Relaxed structures from a DFT study of P on O's site in ZrSiO4 (I41/amd)

They can include metastable forms and reference structures, such as a clean host or a free molecule. Learned potentials proposed many of the starting structures, and made any amorphous part.

A periodic cell (O167PSi42Zr42, charge +6, atomic moments summing to 0.4 μB), relaxed in r2SCAN:
252
Lattice="-13.2452 0 5.988 -6.6226 -13.2452 0 3.3113 3.3113 14.9701" pbc="T T T"
O -4.523 -8.208 0.321
Si -3.307 -4.937 0.706
O -6.864 -12.797 1.154
O -9.407 -12.82 1.687
O -3.302 -6.143 1.8
O -3.314 -3.753 1.83
P -7.903 -12.871 2.229
Si -6.608 -4.925 2.244
Zr -3.479 -1.786 2.243
O -7.853 -8.18 2.581
O -5.375 -8.298 2.659
O -5.44 -1.632 2.668
O -1.209 -1.132 2.757
Si -5.185 -10.057 2.986
O -7.893 -11.848 3.32
O -12.039 -11.639 3.312
O -7.823 -4.965 3.317
O -5.388 -4.972 3.319
Si -6.72 -8.162 3.694
Zr -9.932 -4.936 3.73
Zr -3.307 -4.98 3.783
Si -6.671 -1.631 3.75
Zr -10.083 -11.478 3.897
O -3.314 -7.121 4.115
O -3.276 -2.842 4.134
O -3.383 -0.403 4.093
O -9.891 -9.453 4.178
O -9.911 -7.033 4.158
O -9.916 -2.856 4.155
O -6.42 -9.662 4.311
O -13.231 -9.529 4.814
O -13.242 -7.103 4.807
O -6.617 -2.859 4.805
O -6.653 -0.414 4.821
O -6.657 -7.099 4.856
O 0.166 -0.434 4.854
Zr -13.243 -5.045 5.201
Zr -6.635 -4.92 5.243
Si -9.881 -1.635 5.213
Si -3.307 -1.604 5.214
Zr -6.557 -11.666 5.291
Zr -13.34 -11.59 5.292
Si -9.897 -8.227 5.25
O -8.721 -11.56 5.649
O -4.533 -4.979 5.646
O -2.109 -4.975 5.636
O -17.914 -11.664 5.707
O -11.176 -11.544 5.706
O -11.166 -4.972 5.662
O -8.714 -4.967 5.654
O -15.445 -11.472 5.76
O -15.33 -8.289 6.289
O -11.118 -8.263 6.311
O -8.653 -8.304 6.287
O -4.608 -8.289 6.289
O -8.692 -1.656 6.317
O -11.115 -1.633 6.278
O -4.521 -1.631 6.284
O -2.069 -1.587 6.259
Zr -13.136 -1.809 6.582
Zr -13.184 -8.299 6.708
Si -9.936 -4.988 6.724
Si -3.315 -4.973 6.732
Zr -6.596 -1.642 6.743
Si -16.705 -11.607 6.776
Si -9.92 -11.573 6.766
Zr -6.631 -8.19 6.857
O -6.606 -10.35 7.072
O -13.263 -6.214 7.143
O -6.618 -3.725 7.149
O -13.242 -10.364 7.166
O -6.623 -6.148 7.173
O -13.288 -3.755 7.183
O -6.655 0.452 7.167
O -0.007 0.455 7.159
O -9.921 -10.354 7.821
O -17 -10.32 7.841
O -9.916 -6.208 7.797
O -3.313 -6.21 7.776
O -9.948 -3.76 7.786
O -3.313 -3.744 7.787
O -3.297 0.44 7.805
O -9.918 0.442 7.854
Zr -16.415 -8.117 8.124
Si -13.229 -11.579 8.244
Si -6.615 -11.545 8.213
Zr -3.306 -8.298 8.208
Si -13.256 -5.01 8.23
Si -6.622 -4.924 8.247
Zr -9.878 -1.723 8.211
Zr -3.309 -1.657 8.229
Zr -9.934 -8.286 8.262
O -12.026 -8.275 8.64
O -12.054 -1.682 8.571
O -1.217 -1.659 8.641
O -5.4 -1.639 8.644
O -14.465 -8.347 8.663
O -7.834 -8.269 8.678
O -5.409 -8.273 8.676
O -7.837 -1.663 8.662
O -12.012 -11.601 9.308
O -14.473 -11.529 9.292
O -14.489 -5.008 9.284
O -12.036 -4.997 9.293
O -7.848 -4.945 9.305
O -5.403 -4.95 9.311
O -1.208 1.708 9.285
O 1.226 1.693 9.281
O -18.512 -11.628 9.407
Si -13.225 -8.304 9.729
Zr -9.935 -5.016 9.726
Zr -3.318 -4.971 9.722
Si -6.607 -1.652 9.733
Si -0.002 -1.651 9.728
Zr -3.285 1.65 9.734
Si -6.621 -8.275 9.761
Si -13.097 -1.628 9.777
Zr -16.427 -11.843 9.868
O -16.952 -9.567 10.062
O -3.309 -7.07 10.113
O -9.96 -2.944 10.132
O -3.317 -2.883 10.15
O -3.293 -0.44 10.142
O -9.937 -9.506 10.164
O -9.938 -7.084 10.163
O -9.94 -0.564 10.178
O -13.335 -2.887 10.709
O -13.215 -9.52 10.793
O -6.627 -9.493 10.827
O -13.272 -7.079 10.787
O -6.633 -7.056 10.819
O -6.604 -2.869 10.804
O -6.642 -0.423 10.792
O -0.001 -0.426 10.795
Si -16.663 -8.33 11.186
Si -9.945 -8.297 11.247
Si -3.32 -8.291 11.165
Zr -13.245 -5.004 11.212
Zr -6.635 -4.955 11.23
Si -3.308 -1.658 11.216
Zr -6.551 1.648 11.247
Zr 0.015 1.655 11.221
Si -9.934 -1.789 11.262
O -11.17 -4.996 11.649
O -8.728 -4.986 11.644
O -17.739 -11.67 11.713
O -15.309 -11.633 11.676
O -4.542 -5.035 11.671
O -2.1 -5 11.656
O -4.494 1.652 11.652
O -2.055 1.677 11.656
O -15.398 -8.424 12.188
O -11.17 -8.287 12.31
O -8.726 -8.295 12.329
O -4.531 -8.293 12.26
O -11.169 -1.747 12.304
O -8.712 -1.723 12.308
O -2.092 -1.652 12.296
O -4.525 -1.637 12.294
Zr -13.265 -8.296 12.699
Zr -6.656 -8.272 12.694
Si -9.944 -4.997 12.72
Si -3.316 -5.003 12.723
Zr -6.616 -1.661 12.723
Zr 0 -1.648 12.701
Si -3.274 1.673 12.722
Zr -13.246 -1.685 12.773
Si -9.895 1.615 12.775
O -13.235 -10.38 13.135
O -13.282 -6.201 13.124
O -13.267 -3.763 13.112
O -6.62 -3.755 13.146
O -6.599 0.429 13.142
O -6.522 -10.34 13.204
O -6.683 -6.203 13.152
O 0.011 0.45 13.163
O -16.545 -10.389 13.8
O -9.921 -10.363 13.806
O -9.933 -6.213 13.801
O -9.94 -3.782 13.8
O -3.334 -3.751 13.775
O -9.898 0.393 13.823
O -3.282 0.458 13.799
O -3.282 -6.198 13.871
Zr -3.327 -8.32 14.059
Zr -9.97 -8.281 14.239
Si -13.268 -4.981 14.2
Si -6.651 -4.975 14.207
Zr -9.919 -1.698 14.24
Zr -3.31 -1.61 14.185
Si -6.625 1.649 14.21
Si 0.055 1.659 14.241
O -14.478 -8.283 14.6
O -12.044 -8.28 14.633
O -5.327 -8.062 14.64
O -12.03 -1.658 14.64
O -7.828 -1.661 14.638
O -5.38 -1.653 14.648
O -1.22 -1.635 14.633
O -7.814 -8.358 14.715
O -14.481 -4.963 15.28
O -12.046 -4.978 15.271
O -7.847 -4.981 15.309
O -5.418 -5.015 15.276
O -7.839 1.651 15.283
O -5.406 1.659 15.285
O -1.181 1.711 15.325
O 1.262 1.569 15.356
Zr -3.348 -4.827 15.629
Si -13.269 -8.276 15.697
Si -6.561 -8.124 15.657
Zr -9.968 -4.985 15.703
Si -6.611 -1.64 15.707
Zr -9.927 1.624 15.706
Zr -3.358 1.673 15.692
O -16.558 -9.517 16.109
O -9.932 -2.905 16.138
O -3.268 -2.846 16.141
O -9.927 -0.462 16.149
O -3.287 -0.403 16.142
O -9.971 -9.506 16.163
O -9.949 -7.072 16.157
O -13.264 -9.487 16.78
O -13.269 -7.063 16.78
O -13.254 -2.869 16.785
O -6.611 -2.866 16.778
O -6.614 -0.43 16.789
O -6.639 -7.099 16.878
Si -9.975 -8.285 17.229
Zr -13.261 -4.96 17.189
Zr -6.681 -4.905 17.197
Si -9.928 -1.685 17.209
Zr -6.627 1.666 17.19
O -11.172 -5.002 17.634
O -8.72 -4.997 17.644
O -11.148 1.619 17.62
O -8.7 1.657 17.62
O -4.55 1.667 17.632
O -15.36 -8.288 18.255
O -11.175 -8.267 18.331
O -11.144 -1.685 18.289
O -8.707 -1.699 18.284
Zr -13.262 -8.262 18.684
Si -9.952 -5.007 18.697
Si -9.922 1.619 18.662
O -13.293 -6.196 19.14
O -13.233 -3.739 19.118
O -6.592 2.914 19.142
O -9.877 0.395 19.746
O -9.94 2.823 19.766
Si -13.257 -4.957 20.177
O -12.011 -1.641 20.626

A periodic cell (O63PSi16Zr16, charge -1), relaxed in r2SCAN with forces of up to 0.59 eV/Å left:
96
Lattice="6.6226 -6.6226 5.988 6.6226 6.6226 5.988 -6.6226 -6.6226 5.988" pbc="T T T"
O -1.253 -1.873 2.707
O 1.251 -1.861 2.703
Si -0.001 -1.688 3.712
Zr 3.3 1.663 3.752
O 3.34 -2.867 4.159
O 3.286 -0.43 4.153
O -0.001 -0.409 4.73
O 0.003 -2.865 4.856
Si 3.313 -1.649 5.227
Zr -0.001 -4.946 5.264
O -4.501 -4.891 5.607
O 4.495 -4.879 5.602
O -2.085 -4.978 5.688
O 2.083 -4.978 5.688
O 2.103 1.627 5.702
O 4.539 1.64 5.663
O 2.094 -1.654 6.292
O 4.531 -1.628 6.301
Zr 6.628 4.731 6.635
Si -3.335 -4.963 6.73
Si 3.334 -4.961 6.729
Zr 0 -1.656 6.7
Zr 6.624 -1.622 6.712
Si 3.329 1.636 6.75
O 6.624 2.75 7.143
P 6.588 -6.29 7.248
O 0 -6.181 7.167
O 0.001 -3.744 7.171
O 6.632 -3.562 7.217
O 6.623 0.39 7.182
O -3.364 -6.183 7.806
O 3.358 -6.183 7.805
O -3.327 -3.745 7.804
O 3.326 -3.746 7.805
O 3.348 0.419 7.818
O 3.306 2.853 7.819
Zr -3.345 -8.293 8.217
Zr 3.346 -8.294 8.221
Si 0.001 -4.965 8.236
Zr 3.318 -1.659 8.23
Si 6.623 1.59 8.265
Si 6.623 -4.655 8.403
O -1.226 -8.274 8.649
O 1.226 -8.274 8.648
O -1.225 -1.687 8.605
O 1.227 -1.686 8.605
O 5.395 -1.614 8.697
O 7.853 -1.61 8.698
O -1.229 -4.989 9.291
O 1.23 -4.988 9.291
O 5.402 1.638 9.323
O 7.842 1.638 9.324
O 7.857 -4.653 9.463
O 5.392 -4.639 9.467
Si 0.001 -8.285 9.708
Zr 3.327 -4.959 9.741
Si 0.001 -1.691 9.665
Zr 3.307 1.659 9.74
Zr 9.936 1.659 9.737
Si 6.624 -1.607 9.756
O 3.341 -7.052 10.14
O 3.299 -2.874 10.14
O 9.945 -2.875 10.138
O 3.279 -9.494 10.151
O 3.286 -0.437 10.168
O 9.966 -0.436 10.171
O 0.002 -2.957 10.698
O 0.002 -0.485 10.711
O 0 -9.48 10.79
O 0 -7.051 10.767
O 6.622 -0.386 10.82
O 6.628 -2.793 10.874
Zr -0.001 -11.594 11.193
Si 3.31 -8.272 11.214
Zr 0.001 -5.017 11.201
Si 3.317 -1.669 11.222
Si 9.932 -1.671 11.222
Zr 6.621 -4.921 11.276
O 2.084 -4.983 11.651
O 4.521 -4.996 11.691
O 4.53 -8.279 12.28
O 2.094 -8.248 12.289
O 2.111 -1.773 12.286
O 11.136 -1.785 12.287
O 4.535 -1.637 12.294
O 8.715 -1.636 12.295
Si 3.294 -4.986 12.739
Zr 6.623 -1.632 12.728
O 6.623 -6.199 13.127
O 6.624 -3.748 13.161
O 3.275 -6.203 13.807
O 3.313 -3.768 13.806
Zr 3.307 -8.28 14.218
Si 6.623 -4.99 14.21
O 5.391 -4.996 15.254
O 7.855 -4.998 15.254

A periodic cell (O167PSi42Zr42, charge -1), relaxed in r2SCAN:
252
Lattice="-13.2452 0 5.988 -6.6226 -13.2452 0 3.3113 3.3113 14.9701" pbc="T T T"
O -4.525 -8.254 0.322
Si -3.312 -4.983 0.743
O -6.619 -10.164 1.23
P -6.654 -12.91 1.26
O -9.889 -12.81 1.816
O -3.303 -6.201 1.817
O -3.335 -3.774 1.826
Si -6.622 -4.932 2.25
Zr -3.277 -1.674 2.231
Si -6.627 -11.269 2.406
O -7.85 -8.21 2.705
O -5.394 -8.208 2.706
O -1.251 -1.885 2.705
O -5.387 -1.649 2.665
O -12.02 -11.597 3.312
O -5.406 -4.954 3.321
O -7.845 -4.947 3.315
O -7.857 -11.263 3.478
O -5.393 -11.274 3.473
Zr -9.933 -4.978 3.732
Zr -3.317 -4.968 3.742
Si -6.607 -1.654 3.734
Zr -9.926 -11.583 3.758
Si -6.622 -8.219 3.768
O -9.9 -2.892 4.136
O -9.972 -9.492 4.176
O -9.946 -7.058 4.176
O -3.302 -7.052 4.177
O -3.348 -2.889 4.178
O -3.276 -0.439 4.158
O -0.002 -0.426 4.743
O -13.244 -9.533 4.805
O -13.245 -7.107 4.807
O -6.626 -7.002 4.837
O -6.615 -2.869 4.811
O -6.611 -0.439 4.81
O -6.619 -9.406 4.887
Zr -13.253 -11.614 5.239
Si -9.946 -8.278 5.248
Zr -13.247 -5.056 5.217
Zr -6.624 -4.946 5.248
Si -9.916 -1.686 5.224
Si -3.311 -1.657 5.233
Zr -6.627 -11.547 5.284
O -17.738 -11.505 5.597
O -15.328 -11.616 5.684
O -11.164 -11.602 5.668
O -8.728 -11.615 5.707
O -11.155 -4.99 5.658
O -8.717 -4.97 5.663
O -4.535 -4.97 5.67
O -2.092 -4.964 5.668
O -15.334 -8.302 6.307
O -11.164 -8.291 6.321
O -8.727 -8.274 6.322
O -4.521 -8.269 6.322
O -11.124 -1.793 6.289
O -8.698 -1.651 6.299
O -2.095 -1.659 6.31
O -4.53 -1.644 6.309
Zr -13.239 -1.919 6.639
Si -16.579 -11.589 6.73
Zr -13.251 -8.338 6.738
Zr -6.626 -8.256 6.749
Si -9.936 -4.983 6.734
Si -3.313 -4.969 6.737
Zr -6.624 -1.658 6.737
Si -9.956 -11.602 6.752
O -13.247 -3.916 7.135
O -13.246 -10.401 7.165
O -6.631 -10.371 7.177
O -13.248 -6.295 7.177
O -6.626 -6.177 7.173
O -6.625 -3.743 7.167
O -6.619 0.415 7.169
O -0.006 0.424 7.158
O -16.567 -10.372 7.811
O -9.953 -10.38 7.821
O -9.941 -6.203 7.806
O -3.309 -6.188 7.809
O -9.912 -3.775 7.818
O -3.315 -3.75 7.81
O -9.983 0.434 7.806
O -3.34 0.427 7.826
Si -13.254 -11.614 8.242
Zr -16.563 -8.284 8.24
Zr -9.941 -8.287 8.238
Zr -3.308 -8.285 8.23
Si -6.623 -4.961 8.241
Zr -9.964 -1.674 8.22
Zr -3.316 -1.66 8.232
Si -0.006 1.641 8.234
Si -13.247 -5.084 8.251
O -1.224 -1.664 8.648
O -14.469 -8.311 8.664
O -12.027 -8.317 8.672
O -7.847 -8.282 8.661
O -5.403 -8.282 8.66
O -11.995 -1.876 8.688
O -7.854 -1.661 8.655
O -5.408 -1.667 8.659
O -14.475 -11.602 9.306
O -12.035 -11.603 9.314
O -14.466 -5.02 9.317
O -12.027 -5.024 9.314
O -7.84 -4.972 9.312
O -5.401 -4.964 9.307
O -1.226 1.637 9.303
O 1.22 1.64 9.291
Zr -16.573 -11.584 9.745
Si -13.251 -8.301 9.736
Si -6.625 -8.287 9.731
Zr -9.932 -4.972 9.73
Zr -3.31 -4.973 9.728
Si -13.245 -1.702 9.705
Si -6.634 -1.664 9.725
Si -0.002 -1.67 9.716
Zr -3.318 1.65 9.734
O -3.31 -7.068 10.137
O -9.969 -0.441 10.143
O -16.526 -9.492 10.169
O -9.929 -9.505 10.161
O -9.931 -7.067 10.155
O -9.901 -2.892 10.167
O -3.312 -2.878 10.152
O -3.312 -0.44 10.152
O -13.25 -9.515 10.813
O -6.631 -9.513 10.793
O -13.249 -7.078 10.807
O -6.627 -7.063 10.798
O -13.242 -2.883 10.845
O -6.628 -2.88 10.801
O 0.003 -0.451 10.787
O -6.628 -0.444 10.797
Si -16.548 -8.272 11.235
Si -9.931 -8.283 11.23
Si -3.31 -8.295 11.203
Zr -13.248 -4.974 11.236
Zr -6.623 -4.973 11.229
Si -9.936 -1.659 11.219
Si -3.314 -1.658 11.223
Zr -6.625 1.644 11.226
Zr 0.003 1.643 11.216
O -8.715 -4.981 11.649
O -4.53 -4.958 11.642
O -2.091 -4.96 11.641
O -2.094 1.657 11.646
O -17.77 -11.621 11.69
O -15.331 -11.605 11.653
O -11.155 -4.976 11.652
O -4.532 1.652 11.65
O -15.331 -8.276 12.31
O -11.153 -8.282 12.297
O -8.714 -8.281 12.305
O -4.544 -8.291 12.25
O -11.152 -1.66 12.296
O -2.092 -1.652 12.291
O -8.716 -1.645 12.293
O -4.535 -1.645 12.292
Zr -13.241 -8.287 12.727
Zr -6.619 -8.281 12.724
Si -9.933 -4.977 12.719
Si -3.31 -4.944 12.714
Zr -13.247 -1.662 12.702
Zr -6.624 -1.662 12.717
Zr -0.003 -1.67 12.709
Si -9.918 1.639 12.734
Si -3.31 1.661 12.719
O -13.236 -10.378 13.147
O -6.602 -10.388 13.146
O -13.243 -6.193 13.147
O -6.638 -6.174 13.133
O -6.623 -3.745 13.145
O -6.615 0.428 13.143
O -0.031 0.417 13.116
O -13.246 -3.753 13.158
O -16.541 -10.38 13.794
O -9.938 -10.366 13.79
O -9.934 -6.194 13.794
O -3.31 -6.138 13.797
O -9.929 -3.757 13.786
O -3.311 -3.704 13.766
O -9.909 0.421 13.808
O -3.308 0.442 13.789
Zr -9.927 -8.282 14.224
Zr -3.311 -8.254 14.168
Si -13.244 -4.975 14.222
Si -6.624 -4.965 14.218
Zr -9.935 -1.672 14.214
Zr -3.31 -1.632 14.214
Si -6.611 1.647 14.216
Si -0.01 1.624 14.205
O -14.46 -8.286 14.646
O -12.021 -8.284 14.642
O -5.445 -8.185 14.575
O -12.026 -1.67 14.635
O -7.841 -1.674 14.637
O -5.401 -1.655 14.639
O -1.219 -1.659 14.638
O -7.852 -8.299 14.664
O -14.464 -4.981 15.291
O -12.023 -4.977 15.291
O -7.844 -4.974 15.288
O -5.408 -4.942 15.292
O 1.197 1.509 15.269
O -7.831 1.646 15.281
O -5.393 1.646 15.288
O -1.229 1.664 15.278
Si -13.239 -8.288 15.716
Si -6.601 -8.275 15.711
Zr -9.93 -4.981 15.71
Zr -3.31 -4.89 15.699
Si -6.622 -1.667 15.71
Zr -9.926 1.633 15.704
Zr -3.301 1.669 15.718
O -16.555 -9.516 16.121
O -9.941 -9.498 16.143
O -9.938 -7.064 16.144
O -9.934 -2.901 16.125
O -3.311 -2.827 16.138
O -9.933 -0.468 16.134
O -3.307 -0.408 16.144
O -13.233 -9.512 16.781
O -13.235 -7.066 16.784
O -6.614 -7.058 16.791
O -13.253 -2.889 16.777
O -6.618 -2.883 16.787
O -6.626 -0.446 16.777
Si -9.931 -8.283 17.218
Zr -13.243 -4.978 17.212
Zr -6.613 -4.973 17.22
Si -9.934 -1.688 17.203
Zr -6.614 1.646 17.204
O -11.15 -4.987 17.631
O -8.712 -4.985 17.631
O -11.154 1.599 17.594
O -8.706 1.6 17.593
O -4.519 1.661 17.637
O -15.32 -8.291 18.236
O -11.151 -8.289 18.291
O -11.158 -1.714 18.269
O -8.712 -1.712 18.272
Zr -13.247 -8.284 18.711
Si -9.931 -5.007 18.7
Si -9.929 1.606 18.662
O -13.23 -6.181 19.121
O -13.244 -3.753 19.13
O -6.636 2.857 19.135
O -9.93 0.334 19.686
O -9.928 2.822 19.694
Si -13.243 -4.972 20.206
O -12.028 -1.684 20.623

A periodic cell (O167PSi42Zr42, atomic moments summing to 0.5 μB), relaxed in r2SCAN with forces of up to 0.13 eV/Å left:
252
Lattice="-13.2452 0 5.988 -6.6226 -13.2452 0 3.3113 3.3113 14.9701" pbc="T T T"
O -4.529 -8.249 0.324
Si -3.308 -4.979 0.743
O -6.62 -10.164 1.213
P -6.648 -12.894 1.252
O -9.844 -12.804 1.821
O -3.305 -6.194 1.819
O -3.315 -3.763 1.819
Zr -3.29 -1.671 2.242
Si -6.621 -4.919 2.254
Si -6.627 -11.211 2.428
O -7.847 -8.212 2.702
O -5.397 -8.21 2.702
O -1.239 -1.846 2.683
O -5.39 -1.642 2.669
O -12.021 -11.604 3.312
O -7.844 -4.938 3.318
O -5.403 -4.942 3.322
O -7.866 -11.274 3.461
O -5.386 -11.286 3.455
Zr -9.931 -4.973 3.735
Zr -3.317 -4.967 3.745
Si -6.614 -1.652 3.736
Zr -9.94 -11.576 3.766
Si -6.622 -8.216 3.769
O -9.97 -9.49 4.177
O -9.947 -7.055 4.176
O -3.304 -7.051 4.175
O -9.918 -2.885 4.151
O -3.338 -2.88 4.174
O -3.281 -0.435 4.158
O -0.002 -0.418 4.741
O -13.245 -9.545 4.804
O -13.246 -7.12 4.805
O -6.625 -7.001 4.838
O -6.621 -2.866 4.814
O -6.621 -0.439 4.814
O -6.619 -9.415 4.877
Zr -13.257 -11.619 5.245
Si -9.945 -8.274 5.249
Zr -13.246 -5.084 5.205
Si -9.929 -1.671 5.228
Si -3.311 -1.653 5.236
Zr -6.626 -11.551 5.298
Zr -6.625 -4.944 5.25
O -17.78 -11.545 5.631
O -15.347 -11.616 5.678
O -11.166 -11.6 5.67
O -8.728 -11.609 5.702
O -11.162 -4.989 5.661
O -8.72 -4.965 5.664
O -4.534 -4.962 5.668
O -2.092 -4.959 5.665
O -15.336 -8.303 6.308
O -11.163 -8.291 6.322
O -8.725 -8.271 6.321
O -4.523 -8.268 6.319
O -11.156 -1.738 6.289
O -2.094 -1.654 6.31
O -8.719 -1.646 6.311
O -4.532 -1.643 6.309
Zr -13.239 -1.989 6.642
Si -16.585 -11.586 6.734
Zr -13.25 -8.353 6.739
Zr -6.625 -8.254 6.749
Si -9.94 -4.981 6.735
Si -3.312 -4.963 6.736
Zr -6.625 -1.661 6.738
Si -9.955 -11.598 6.753
O -13.249 -3.94 7.145
O -13.25 -10.41 7.166
O -6.629 -10.371 7.176
O -13.248 -6.31 7.175
O -6.626 -6.175 7.173
O -6.629 -3.742 7.168
O -6.626 0.412 7.169
O -0.004 0.429 7.158
O -16.563 -10.369 7.81
O -9.95 -10.377 7.822
O -9.94 -6.198 7.809
O -3.309 -6.183 7.804
O -9.931 -3.766 7.812
O -3.314 -3.745 7.809
O -10.022 0.438 7.81
O -3.337 0.431 7.825
Si -13.252 -11.62 8.245
Zr -16.56 -8.278 8.241
Zr -9.939 -8.285 8.239
Zr -3.307 -8.281 8.22
Si -6.624 -4.96 8.242
Zr -9.951 -1.674 8.231
Zr -3.314 -1.655 8.235
Si -0.003 1.643 8.238
Si -13.247 -5.114 8.26
O -14.469 -8.315 8.666
O -12.026 -8.322 8.672
O -7.845 -8.28 8.661
O -5.403 -8.279 8.659
O -12.008 -1.839 8.666
O -7.853 -1.658 8.659
O -5.409 -1.665 8.658
O -1.222 -1.659 8.651
O -14.476 -11.61 9.306
O -12.033 -11.604 9.316
O -14.467 -5.03 9.318
O -12.026 -5.033 9.316
O -7.843 -4.967 9.312
O -5.402 -4.962 9.307
O -1.222 1.64 9.306
O 1.222 1.643 9.296
Si -13.249 -8.305 9.738
Si -6.623 -8.283 9.731
Zr -9.93 -4.974 9.732
Zr -3.309 -4.964 9.721
Si -13.245 -1.696 9.709
Si -6.63 -1.662 9.727
Si -0.001 -1.666 9.72
Zr -3.313 1.654 9.736
Zr -16.557 -11.579 9.753
O -3.31 -7.06 10.128
O -9.965 -0.441 10.144
O -16.528 -9.491 10.168
O -9.925 -9.503 10.163
O -9.93 -7.065 10.156
O -9.911 -2.887 10.163
O -3.312 -2.87 10.153
O -3.311 -0.433 10.154
O -13.25 -9.518 10.815
O -6.627 -9.507 10.798
O -13.246 -7.08 10.807
O -6.628 -7.062 10.801
O -13.242 -2.88 10.837
O -6.627 -2.879 10.803
O -6.626 -0.443 10.8
O 0.005 -0.448 10.795
Si -16.548 -8.27 11.234
Si -9.929 -8.281 11.231
Si -3.31 -8.287 11.187
Zr -13.246 -4.978 11.239
Zr -6.622 -4.969 11.229
Si -9.937 -1.658 11.222
Si -3.313 -1.65 11.224
Zr -6.619 1.644 11.233
Zr 0.007 1.645 11.218
O -4.529 -4.945 11.639
O -2.09 -4.946 11.638
O -2.086 1.662 11.649
O -17.77 -11.617 11.687
O -15.331 -11.603 11.654
O -11.152 -4.974 11.651
O -8.712 -4.981 11.651
O -4.527 1.658 11.653
O -4.539 -8.276 12.246
O -15.33 -8.273 12.308
O -11.149 -8.281 12.302
O -8.71 -8.277 12.305
O -11.155 -1.656 12.297
O -8.716 -1.647 12.294
O -4.532 -1.638 12.295
O -2.091 -1.644 12.293
Zr -13.24 -8.287 12.727
Zr -6.624 -8.281 12.719
Si -9.932 -4.975 12.719
Si -3.31 -4.919 12.708
Zr -13.247 -1.662 12.711
Zr -6.624 -1.66 12.72
Zr -0.003 -1.667 12.713
Si -9.918 1.641 12.736
Si -3.304 1.669 12.719
O -13.235 -10.376 13.149
O -6.598 -10.379 13.146
O -13.241 -6.191 13.145
O -6.619 -6.183 13.145
O -6.621 -3.747 13.144
O -6.614 0.43 13.146
O -0.011 0.424 13.132
O -13.245 -3.751 13.156
O -16.541 -10.378 13.794
O -9.927 -10.36 13.793
O -9.93 -6.192 13.795
O -3.309 -6.119 13.789
O -9.93 -3.755 13.786
O -3.31 -3.69 13.771
O -9.91 0.423 13.809
O -3.3 0.453 13.793
Zr -3.311 -8.205 14.106
Zr -9.927 -8.277 14.224
Si -13.243 -4.974 14.222
Si -6.619 -4.964 14.22
Zr -9.934 -1.67 14.216
Zr -3.309 -1.616 14.216
Si -6.61 1.649 14.219
Si 0.005 1.64 14.209
O -14.458 -8.283 14.645
O -12.019 -8.282 14.644
O -5.403 -8.225 14.611
O -12.026 -1.666 14.637
O -7.839 -1.671 14.639
O -1.216 -1.654 14.64
O -5.399 -1.649 14.642
O -7.835 -8.298 14.659
O -14.463 -4.978 15.291
O -12.023 -4.976 15.291
O -7.84 -4.971 15.289
O -5.403 -4.938 15.295
O -7.83 1.648 15.286
O 1.23 1.569 15.27
O -5.39 1.651 15.29
O -1.207 1.672 15.29
Si -13.239 -8.285 15.716
Si -6.598 -8.27 15.715
Zr -9.93 -4.979 15.709
Zr -3.309 -4.863 15.703
Si -6.621 -1.661 15.712
Zr -9.925 1.634 15.705
Zr -3.3 1.675 15.716
O -16.555 -9.512 16.119
O -9.936 -9.496 16.143
O -9.933 -7.065 16.144
O -9.934 -2.9 16.126
O -3.31 -2.815 16.142
O -9.932 -0.465 16.137
O -3.304 -0.397 16.145
O -13.235 -9.506 16.785
O -13.235 -7.065 16.787
O -6.619 -7.053 16.791
O -13.252 -2.886 16.781
O -6.616 -2.878 16.789
O -6.626 -0.442 16.783
Si -9.933 -8.281 17.218
Zr -13.244 -4.974 17.21
Zr -6.616 -4.965 17.221
Si -9.933 -1.688 17.203
Zr -6.616 1.648 17.203
O -11.153 -4.997 17.632
O -8.713 -4.99 17.63
O -11.151 1.606 17.602
O -8.706 1.606 17.602
O -4.524 1.663 17.638
O -15.325 -8.276 18.233
O -11.153 -8.289 18.291
O -11.155 -1.716 18.273
O -8.713 -1.715 18.274
Zr -13.243 -8.285 18.705
Si -9.932 -5.021 18.697
Si -9.928 1.616 18.671
O -13.249 -6.19 19.132
O -13.241 -3.755 19.13
O -6.638 2.867 19.134
O -9.93 0.336 19.7
O -9.928 2.831 19.711
Si -13.246 -4.971 20.208
O -12.021 -1.683 20.626
